First-principles data

When cubic indium(III) nitride ((001) plane strained biaxially by -1%) is calculated with PBEsol, the atomic volume is 15 Å³ per atom. In experiments on unstrained InN (P63mc), the volume is 15.39 Å³/atom (diffraction).

We ran MACE-MPA-0+D3(BJ) (machine-learned potential) on zirconium(IV) sulfide in P2$_1$/c ((001) plane strained biaxially by +2.4%) and found that its atomic volume is 20 Å³ per atom.